First-principles data

InGaP2 (P3m1); PBE; volume: 23.6 Å³/atom
Ga4TeSe3 (P2/m, no. 10); PBE+D3(BJ); volume: 26.0 Å³/atom
rock-salt MgS; PBEsol; volume: 17.4 Å³/atom; vs expt.: volume = 17.61 Å³/atom (diffraction)
CaB6 (Pm-3m); PBE; volume: 10.2 Å³/atom; vs expt.: volume = 10.17 Å³/atom (diffraction)
Au3Zn (P-6m2, no. 187); LDA; volume: 16.0 Å³/atom; vs expt.: Au3Zn (Cmce): volume = 16.26 Å³/atom (diffraction)
ScInAlGaO6 (Cm, no. 8); PBEsol; volume: 11.8 Å³/atom
TiSSe (P-3m1); PBE+D3(BJ); volume: 19.7 Å³/atom
ZrTaNbN3 (Cm); PBE; volume: 11.2 Å³/atom
Sr2RuSnO6 (I4/m, no. 87); PBE; volume: 13.2 Å³/atom
NbSe2 (P63/mmc, no. 194); optB88-vdW; volume: 22.6 Å³/atom; vs expt.: volume = 21.44 Å³/atom (diffraction)
Cs2SnBr2I4 (Imm2, no. 44); SevenNet-0+D3(BJ) (machine-learned potential); volume: 41.0 Å³/atom
NaKHCl (I-4m2, no. 119); PBEsol; volume: 23.1 Å³/atom
CsKCd2Cl6 (Fm-3m); revPBE+D3(BJ); volume: 29.3 Å³/atom
WMoSi4 (C2/m); PBE; volume: 13.7 Å³/atom
ZrTi2Ta2N5 (Immm, no. 71); AM05; volume: 10.3 Å³/atom
fcc Pd; vdW-DF-cx; volume: 14.6 Å³/atom; vs expt.: volume = 14.71 Å³/atom (diffraction)